formula  symmetry  system  theory  remark  result  experimental value
Fe3Co3Si2  #160  As replacing Si (AsSi) (next to 5 Co and 3 Fe), with 12.5% arsenic  PBEsol  -  net spin moment of the cell 42.34 μB; largest spin moment on one atom 2.703 μB  -
BaNi2As2  C2/m  (001) surface, 3.9 Å film  MACE-MPA-0 (machine-learned potential)  -  surface energy 0.57 J/m²  -
BaSrCuO3 (010) surface  #44  4.0-Å-thick slab  LDA  -  calculated band gap 0.00 eV  -
Sn2SSe  #11  isolated sheet, 1L  HSE06@PBE  -  calculated band gap 1.43 eV  -
ScCuP2  P4/nmm  -  MACE-MPA-0 (machine-learned potential)  -  formation energy -0.82 eV per atom  -
InSbSeTe2  #160  isolated sheet, 1L  PBE+D3(BJ)  -  hole mass (harmonic mean over directions) 0.359 m_e  -
zirconium silicate (ZrSiO4)  #65  -  rigid-ion Morse (force field)  -  bulk modulus 286 GPa  ZrSiO4 (zircon, I41/amd): bulk modulus = 225 GPa
AlCl3  -  neutral Al-on-Cl antisite in a sheet, 32-atom cell  r2SCAN  doubtful  electron affinity 3.18 eV  -
MoReSe4  -  isolated sheet  LDA  -  work function 4.55 eV  -
LuScSi2O7  #5  -  SevenNet-l3i5 (machine-learned potential)  -  shear modulus (Hill average) 67.54 GPa; Young's modulus (Hill average) 176.6 GPa; highest zone-centre vibration of the computed cell 1065 cm⁻¹; energy of mixing from Sc2Si2O7 and Lu2Si2O7 in the C2/m structure 0.757 meV/atom; Poisson's ratio (Hill average) 0.308; longitudinal speed of sound in a polycrystal 7.122 km/s  -
Sn3S5Se  #156  Br replacing Se (BrSe), on 1 of 4 sublattice sites  PBEsol+D3  -  calculated widest gap near the Fermi level 0.877 eV; calculated gap between filled and empty levels 0.000 eV  -
Mg2CdZnO4  R-3m  -  SevenNet-0 (machine-learned potential)  -  lowest optical phonon at the zone centre (negative if imaginary) 81.72 cm⁻¹  -
α-tin monoxide  -  -  LDA  doubtful: so small a gap may close between the k-points  calculated band gap 0.06 eV  band gap = 0.7 eV
Hf2CN  #10  neutral Hf-site vacancy (VHf) (site 4 of 4), periodic cell with 24 atoms  PBEsol  -  density of states within about 0.4 eV of the Fermi level 0.184 states/eV per atom  -
MoFeP (010) surface  #62  3.6-Å-thick slab  MACE-MPA-0 (machine-learned potential)  -  surface energy 2.49 J/m²  -
SnSi2Ge3  #44  neutral Si-on-Sn antisite defect (SiSn), 30-atom host supercell, chemical potentials taken from the elemental phases  r2SCAN  doubtful: it includes the strain energy of another functional's geometry  formation energy -0.07 eV  -
MgB2Si2  #58  N replacing Si (NSi), with 12.5% nitrogen  LAK  -  density of states within about 0.4 eV of the Fermi level 0.206 states/eV per atom  -
zirconium triselenide (ZrSe3)  #11  isolated sheet, 1L  LDA  -  calculated smallest direct gap 0.509 eV  -
GeSiN2O  #8  neutral O-site vacancy (VO) (next to 2 Si), periodic cell with 30 atoms  HSE06@PBE  -  calculated widest gap near the Fermi level 4.559 eV; calculated gap between filled and empty levels 4.559 eV  -
HfTi5N6  #2  Nb replacing Ti (NbTi) (site 1 of 3), on 1 of 15 sublattice sites  r2SCAN  -  lattice constant a 3.045 Å; lattice constant b 6.085 Å; lattice constant c 6.809 Å; mean distance from the doped site to its 6 nearest neighbours 2.204 Å; change in volume per atom 0.700 %  -
ZnSiN2  R3m  -  LDA  -  calculated widest gap near the Fermi level 0.841 eV; calculated gap between filled and empty levels 0.841 eV  -
ScTiN2  #59  Mg replacing Ti (MgTi), on 1 of 8 sublattice sites  TPSS  doubtful: it includes the strain energy of another functional's geometry  substitution energy 1.53 eV  -
yttrium niobate (YNbO4)  #4  (100) face, 5.2-Å-thick slab  r2SCAN  -  calculated band gap 3.17 eV  bulk YNbO4 (C2/c): band gap = 4.1 eV (powder, absorption edge and luminescence excitation)
Cd6SSe2Te3  Cm  -  PET-OMAD-S (machine-learned potential)  -  volume 30.5 Å³ per atom  -